Calculated properties

compound  space group  case  functional  result  experiment
AuCuLi<sub>4</sub>Sb<sub>2</sub>  R3m  under biaxial strain of +2% in the (0001) plane  GGA-PBEsol  lattice constant a 4.603 Å; lattice constant c 21.96 Å; density 6.575 g/cm³; mean distance to the nearest neighbour 2.721 Å; shortest distance from Li to its first shell of neighbours 2.690 Å; longest distance from Li to its first shell of neighbours 3.287 Å  -
AlFe<sub>2</sub>Mn  R-3m  -  DFT-LDA  lattice constant a 3.924 Å; lattice constant c 9.575 Å; density 7.552 g/cm³; mean distance to the nearest neighbour 2.393 Å; shortest distance from Fe to its first shell of neighbours 2.392 Å; longest distance from Fe to its first shell of neighbours 2.403 Å  -
ReSSe  P-1  -2% biaxial strain in the (001) plane  PBE+D3(BJ)  lattice constant a 6.333 Å; lattice constant b 6.433 Å; lattice constant c 7.007 Å; density 8.830 g/cm³; mean distance to the nearest neighbour 2.407 Å; shortest distance from Se to its first shell of neighbours 2.473 Å  -
RbAuO2  Cmcm  +2.4% biaxial strain in the (001) plane  GGA-PBEsol  lattice constant a 4.840 Å; lattice constant b 12.38 Å; lattice constant c 5.995 Å; density 5.812 g/cm³; mean distance to the nearest neighbour 2.219 Å; shortest distance from Rb to its first shell of neighbours 2.849 Å  RbAuO2 (Cmcm): a = 4.56, b = 12.3, c = 5.96 Å (on the paper's own axes); unstrained RbAuO2 (KCuO2 type, Cmcm): density 6.2 g/cm³ (X-ray diffraction)